Computed values

Ag4TiGeSe2Te4 [Cm], on the lattice of Ag4SiGeSe2Te4 by r2SCAN-L → calculated electronic band gap 0.15 eV
SrCrFeP2 [I-4m2] by PBEsol → volume per atom 16.6 Å^3/atom
SnNa₂Cl₄ [Cmmm, #65] by PET-OMat-S (machine-learned potential) → lowest Γ-point phonon frequency excluding acoustic modes (imaginary reported as negative) 41.50 1/cm
Nb4TaC4 [I4/m] by MACE-MPA-0 (machine-learned potential) → formation energy from the elements -0.59 eV atom⁻¹
ZnCo₃ [R3̄m, #166] by optPBE-vdW → atomic orbital magnetic moment (most magnetic element) 0.082 μ_B
GeCO₄ [I4̄, #82] by PBEsol → static refractive index n(0) averaged over directions 1.764, linear birefringence (e-ray index minus o-ray index) 0.009
Cu₆Se [R3̄m, #166], lattice fixed to that of Pd₆Se by r2SCAN → mean nearest-neighbor separation 2.422 Å, ⟨d_NN⟩ (Cu site, 14-fold coordination) 2.894 Å
Mn2Mo3Pt2Ni3 [P4/mmm], on the lattice of Mn2Fe3Pt2Ni3 by PET-OMat-S (machine-learned potential) → bulk modulus K 234 GPa
Pb₂SeTe, free-standing 2D crystal by LDA → ionisation energy 4.68 eV
Y3Cr5O12 [Ia-3d] by r2SCAN → calculated electronic band gap 0.29 eV
Ni₅Pt₂Fe₂Mn [P4/mmm, #123], [100] axis strained uniaxially by +1% by CHGNet 0.3.0 (machine-learned potential) → E(ε) − E(0) 0.311 meV atom⁻¹, uniaxial normal stress (compression negative) 0.745 GPa
Ge₄Si₃C [R3m, #160], under biaxial strain of -1.5% in the (112̄0) plane by r2SCAN → mean density of states in a window of roughly ±0.2 eV centred on E_F 0.052 states/eV per atom, E(ε) − E(0) 5.872 meV atom⁻¹, ⟨σ_∥⟩ (tension positive) -3.321 GPa
Cd₅Se₄Te [R3m, #160] by GW (G0W0@r2SCAN) → calculated electronic band gap 0.99 eV [experiment: CdSe0.8Te0.2 (alloy, P63mc): band gap 1.56 eV (film, optical absorption)]
Zn₂CdMg₂Se₅ [I4̄m2, #119], +3.6% uniaxial deformation along [100], cell otherwise fixed by TASK → calculated electronic band gap 2.98 eV
NiGeF4 [Pmn21] by HSEsol → net magnetization 0.33 μ_B/atom
Mn₂STe [Pmc2₁, #26] by MACE-MPA-0 (machine-learned potential) → lowest Γ-point phonon frequency excluding acoustic modes (imaginary reported as negative) 40.72 1/cm